trigonal MgLaAu2Zn2 (P-3m1) by vdW-DF-C09 → mean atomic volume 19.6 Å³/atom
ordered Hf$_{0.5}$Ti$_{0.5}$Se$_2$ (#10), biaxially strained by -1% in the (100) plane by HSE06+D3(BJ) → mean atomic volume 21.7 Å³/atom
SnPb$_3$STe$_2$Se (#6) by PET-OMat-S (machine-learned potential) → mean atomic volume 32.0 Å³/atom
sodium ruthenium fluoride (NaRuF6) (R-3), +0.5% biaxial strain in the (0001) plane by HSE06 (remark: doubtful: it relaxed to a cell whose proportions differ from the given one's by over 8%) → mean atomic volume 17.6 Å³/atom
PtAu$_5$ (#65) by PBEsol → mean atomic volume 16.6 Å³/atom
YNi2Ga (P63/mmc) by PBEsol → mean atomic volume 15.9 Å³/atom
Zn2Cd4SeTe5 (P3m1) by PBEsol → mean atomic volume 31.0 Å³/atom
vacancy-ordered double perovskite Rb$_2$SnBr$_6$, biaxially strained by +2.25% in the (001) plane by r2SCAN → mean atomic volume 35.2 Å³/atom
CdAl4P4Te (R3m), +1% uniaxial strain along [11-20] by LDA → mean atomic volume 22.2 Å³/atom
LaLiO$_2$ (#194) by HISS → mean atomic volume 17.7 Å³/atom
V$_2$MoO$_8$ (#35), +1% uniaxial strain parallel to [100] by PBEsol → mean atomic volume 12.9 Å³/atom [experiment: unstrained V2MoO8 (Cmm2): volume 13.18 Å³/atom (diffraction)]
ZnHgSnGeP$_4$ (#82) by CAM-B3LYP+SOC → mean atomic volume 22.6 Å³/atom
CaCu$_2$SiP (#107) by rSCAN → mean atomic volume 15.6 Å³/atom
Cd4SSe2Te (Pmm2) by Stillinger-Weber (force field) → mean atomic volume 28.4 Å³/atom
Cu$_3$InSb (#187) by MACE-MPA-0 (machine-learned potential) → mean atomic volume 18.0 Å³/atom
Sn3GeS2Se6 (P3m1), +0.8% biaxial strain in the (0001) plane by HSE06+D3(BJ) → mean atomic volume 23.3 Å³/atom
ZrAu$_5$Sb (#123) by PBEsol → mean atomic volume 19.9 Å³/atom
CoMgSb (#216) by MS2 → mean atomic volume 17.8 Å³/atom
2H-WS$_2$ (#194) by GFN1-xTB (tight binding) (remark: doubtful: it relaxed to a cell whose proportions differ from the given one's by over 8%) → mean atomic volume 17.1 Å³/atom [experiment: volume 17.68 Å³/atom (diffraction)]
Nb$_8$Ni$_3$Ru (#12) by HSE06 → mean atomic volume 15.6 Å³/atom
ScGe$_2$SbSeS$_4$ (#8) by MACE-MPA-0 (machine-learned potential) → mean atomic volume 24.4 Å³/atom
LuCuGa (#194) by r2SCAN → mean atomic volume 17.9 Å³/atom
Ti$_6$WO$_{12}$ (#148) by PET-OMat-S (machine-learned potential) → mean atomic volume 10.7 Å³/atom
CaNi4S2O6 (P-3m1) by r2SCAN → mean atomic volume 12.5 Å³/atom